HgTiSe2 [No. 160] / DFT-PBEsol / elastic constant C44: -0.94 GPa
SrCaNI [R-3m] / DFT (LDA) / mean atomic volume: 23.2 Å^3/atom
zinc-blende scandium nitride / DFT-r2SCAN / maximum zone-centre vibrational frequency of the computational cell: 611.4 cm⁻¹
AuWZr2 [No. 225] / DFT-PBEsol / K0: 169 GPa
Ga3CuSr2 [No. 187] / DFT-r2SCAN / D_calc: 4.973 g/cm^3 / nearest-neighbor distance averaged over all atoms: 2.774 Å / length of lattice vector a: 4.282 Å / c lattice constant: 9.420 Å / average distance from the Cu site to its 3 nearest neighbors: 2.472 Å
HfAl2MgO6 [No. 146] / DD-RSH-CAM / calculated Eg (direct): 8.626 eV
ZnCs2Si [No. 63] / DFT-r2SCAN (remark: doubtful) / CBM effective mass: 0.49 m0
beta-lead dioxide / DFT-PBEsol (remark: doubtful: the cell is unstable against strain in DFT) / elastic constant C11: 101.7 GPa / elastic constant C12: 149.4 GPa / elastic constant C13: 116.3 GPa / elastic constant C33: 262.9 GPa / elastic constant C44: 43.92 GPa
Sn4Ag [No. 139] / HISS / calculated E_gap: 0.00 eV
Pt3W2MoNb6 [No. 71] / PET-OMat-S (machine-learned potential) / mean atomic volume: 17.1 Å^3/atom
VTi [No. 65], on the lattice of TiNb / r²SCAN-L / net magnetic moment μ: 1.37 Bohr magnetons per atom
AlIn5P3As3 [No. 156] / DFT-PBEsol / K0: 63 GPa
Cu2RuNb [No. 123] / HISS+SOC / calculated E_gap: 0.00 eV
stannite Cu2ZnGeS4 [I-42m], -1% biaxial strain in the (001) plane / DFT-HSE06 / calculated E_gap: 1.75 eV; vs expt.: unstrained Cu2ZnGeS4 (stannite, I-42m): band gap 2.25 eV (300 K, direct)
In3AuBa2 [No. 8], at 8 GPa / DFT-r2SCAN / near-Fermi-level density of states (DOS, window half-width ≈ 0.2 eV): 0.641 states/eV per atom
InCaF6 [No. 225] / DFT-r2SCAN (remark: without LO-TO splitting) / highest optical phonon frequency at Γ: 538 cm⁻¹
sulfur trioxide (SO3) [No. 14] / optB88-vdW / mean atomic volume: 12.4 Å^3/atom; vs expt.: volume 13.78 Å³/atom (diffraction)
rubidium tetrachlorozincate (Rb2ZnCl4) [No. 139] / r²SCAN+D3(BJ)-ATM / calculated E_gap: 3.90 eV
GaNiTa [No. 216], -2% biaxial strain in the (001) plane / B1WC / calculated Eg (direct): 0.532 eV / strain energy: 14.40 meV/atom / half-trace of the in-plane stress tensor (compression negative): -7.409 GPa
CdLiNaO2 [No. 156] / DFT-PBEsol / mean atomic volume: 12.4 Å^3/atom
TlBa2KI6 [No. 146] / DFT-r2SCAN / lowest Γ-point phonon frequency excluding acoustic modes (imaginary reported as negative): 23.22 cm⁻¹ / ε∞ (isotropic average): 3.197 / mean long-wavelength refractive index: 1.788 / birefringence n∥ − n⊥ relative to the optic axis: -0.017
AlGa3In2P6 [No. 25] / GFN1-xTB (tight binding) / Debye temperature (elastic): 348.2 K
AlMgPSe [No. 160] / DFT-PBEsol / formation energy from the elements: -0.82 eV/atom
CrMgTeO6 [No. 149] / mBEEF / near-Fermi-level density of states (DOS, window half-width ≈ 0.2 eV): 0.419 states/eV per atom / spin polarization around the Fermi energy: 100 % / maximum local spin moment: 2.269 μ_B
Cu5W [No. 155], on the lattice of WPt5 / DFT-r2SCAN / net magnetic moment μ: 0.25 Bohr magnetons per atom
Zr2NbC2 [C2/c] / DFT-r2SCAN / mean atomic volume: 14.9 Å^3/atom
Sr2CaSnSe4 [P2/m] / DFT-HSE06 / calculated E_gap: 2.37 eV
Co3Pt6Cu2Ni [C2/m] / rVV10 (remark: doubtful: it includes the strain energy of another functional's geometry) / formation energy from the elements: -0.02 eV/atom
PdCaGeSi2 [No. 107] / DFT-HSE06 / elastic constant C33: 132.9 GPa / elastic constant C44: 43.27 GPa / Poisson's ratio (Voigt–Reuss–Hill average): 0.350 / longitudinal wave speed cL in a polycrystal: 5.198 km/s / polycrystalline shear wave velocity: 2.495 km/s / Debye temperature (elastic): 317.1 K
PNO [No. 9], +2% biaxial strain in the (001) plane / DFT-r2SCAN / strain energy: 1.967 meV/atom / half-trace of the in-plane stress tensor (compression negative): 1.651 GPa
PtMoNbTi [No. 216], on the lattice of TiNbMoCo / DFT-PBEsol / near-Fermi-level density of states (DOS, window half-width ≈ 0.2 eV): 0.840 states/eV per atom / Fermi velocity averaged over the Fermi surface: 3.716 10⁵ m/s
Au3Ag [Pmm2], at 3 GPa / DFT-PBEsol / lowest Γ-point phonon frequency excluding acoustic modes (imaginary reported as negative): 49.85 cm⁻¹